Calculated properties

PBEsol run on CsVTe3 [#20] finished: DOS within ~0.2 eV of EF = 0.288 states/eV per atom, polycrystalline shear modulus in the Voigt-Reuss-Hill approximation = 10.33 GPa, Hill-averaged Young's modulus = 26.25 GPa, VRH Poisson's ratio = 0.270, polycrystalline P-wave velocity = 2.377 km s⁻¹, transverse elastic wave velocity in the polycrystal = 1.333 km s⁻¹
HSE06 run on Ca4ZnO5 [I4], +1.8% shear strain between [001] and [110] finished: lowest zone-center optical phonon frequency (negative if imaginary) = 99.32 cm-1
HSE06 run on Mg3CdO4 [Imm2], on the lattice of Mg3ZnO4 finished: calculated band gap Eg = 3.63 eV
r2SCAN run on Au3VSe4 [#215] finished: lowest zone-center optical phonon frequency (negative if imaginary) = 25.38 cm-1
PBEsol run on Lu2O2Te [#164], with the lattice vectors of Lu2O2Se (remark: without LO-TO splitting) finished: highest-frequency Γ mode without LO–TO splitting = 516 cm-1
r2SCAN+D3(BJ) run on SO2 [#4] (remark: doubtful: two programs disagree under rVV10) finished: average volume per atom = 17.9 A^3/atom [lab value: SO2 (Aea2): volume 18.45 Å³/atom (143 K, diffraction)]
optB88-vdW run on Cs2CaH2F2 [I4/mmm] finished: lowest zone-center optical phonon frequency (negative if imaginary) = 55.06 cm-1
PBEsol run on Rh7Ga [#225], +2.4% uniaxial deformation along [001] finished: calculated band gap Eg = 0.00 eV
AM05 run on BaMn2Sb2O [P4/mmm], on the lattice of BaMn2As2O finished: DOS within ~0.4 eV of EF = 0.698 states/eV per atom, maximum site-projected spin moment = 2.875 Bohr magnetons
HISS+SOC run on Mg2GeO4 [#74] finished: calculated Eg (direct) = 6.104 eV [lab value: Mg2GeO4 (spinel, Fd-3m): optical gap 5.1 eV (film, spectroscopic ellipsometry)]
PBEsol run on Cd6Te5Se [#8] finished: lowest zone-center optical phonon frequency (negative if imaginary) = 25.61 cm-1
HSE06 run on GaAl4As3Bi2 [#160], with the lattice vectors of GaAl4As3Sb2 finished: calculated band gap Eg = 0.44 eV
PBEsol run on KCuS [#63] finished: lowest zone-center optical phonon frequency (negative if imaginary) = 62.46 cm-1, κl,avg (300 K) = 4.811 W m-1 K-1, κL (⊥ c, 300 K) = 6.111 W m-1 K-1, κL along the c axis at 300 K = 2.210 W m-1 K-1, orientation-averaged phonon thermal conductivity at 300 K for isotopically pure material = 4.950 W m-1 K-1
PET-OMAD-S+D3(BJ) (machine-learned potential) run on Ba6ZrS8 [Fm-3m] finished: ΔEf = -2.13 eV/atom
PBEsol run on ScRhTe [F-43m], +0.75% biaxial strain in the (001) plane finished: strain energy = 1.390 meV atom⁻¹, mean in-plane stress (negative in compression) = 1.423 GPa
BLYP+D3(BJ) run on K2Li2SeTe [#99] finished: average volume per atom = 24.8 A^3/atom
PBEsol run on InScZnO4 [#160] finished: ΔEf = -2.25 eV/atom
r2SCAN run on Ba2Zn [#139] finished: DOS within ~0.2 eV of EF = 0.981 states/eV per atom, ⟨vF⟩ = 4.282 10⁵ m/s, intraband plasma frequency ωp (isotropic average) = 3.543 eV, basal-plane Drude plasma energy ħω_p = 3.737 eV, free-carrier plasma energy in the c direction = 3.117 eV, direction-averaged ρλ = 17.79 10⁻¹⁶ Ω m²
r2SCAN run on ZrSi5C6 [#146] finished: calculated Eg (direct) = 2.221 eV
r2SCAN run on InGa2Al2As5 [I-4m2], -1.5% uniaxial strain along [110] finished: strain energy = 1.255 meV atom⁻¹, longitudinal stress in uniaxial tension (+) or compression (−) = -1.104 GPa
PBEsol run on Ir2PdZn3 [#65] (remark: without LO-TO splitting) finished: highest-frequency Γ mode without LO–TO splitting = 238 cm-1
PBEsol run on Tl2CdSnTe4 [#121] (remark: without LO-TO splitting) finished: highest-frequency Γ mode without LO–TO splitting = 177 cm-1
HSE06 run on C15 YNi2 finished: DOS within ~0.2 eV of EF = 0.296 states/eV per atom
PBEsol run on Cs2NaAlBr3F3 [#42] (remark: doubtful: the cell and its end members may not have kept one structure) finished: ΔE_mix vs. Fm-3m Cs2NaAlF6 and Fm-3m Cs2NaAlBr6 = 36.90 meV atom⁻¹
PBEsol run on MgZrZnSn [#47] finished: VRH Poisson's ratio = 0.232, polycrystalline P-wave velocity = 5.005 km s⁻¹, transverse elastic wave velocity in the polycrystal = 2.958 km s⁻¹, Debye temperature derived from elastic moduli = 364.8 K
LDA run on In3N2 [R-3m] finished: average volume per atom = 14.8 A^3/atom
HSE06 run on NiAs-type BaO [#194], biaxially strained by -2% in the (10-10) plane finished: calculated band gap Eg = 3.73 eV [lab value: unstrained BaO (Fm-3m): band gap 4.2 eV (single crystal)]
r2SCAN+D3(BJ) run on W2Ti2S7Se [#156], biaxially strained by -1.5% in the (0001) plane finished: unit cell dimension a = 3.205 Å, lattice parameter c = 24.76 Å, theoretical density = 5.781 g/cm^3, nearest-neighbor distance averaged over all atoms = 2.410 Å, distance from tungsten to the closest atom in its first coordination shell = 2.412 Å, maximum distance from W to its first-shell neighbors = 2.412 Å
PBEsol+D3(BJ) run on Ca3MgSe4 [#215] finished: average volume per atom = 31.5 A^3/atom
r2SCAN+D3(BJ) run on Y6MoO12 [R-3] finished: mean high-frequency relative permittivity = 4.457, static refractive index n(0) averaged over directions = 2.111, birefringence (ne − no) = -0.057
vdW-DF-cx run on BaAlGaPo4 [#23] finished: average volume per atom = 36.2 A^3/atom
PET-OMAD-S (machine-learned potential) run on Lu2Sc4Bi3Te3 [#12] finished: Debye temperature derived from elastic moduli = 184.7 K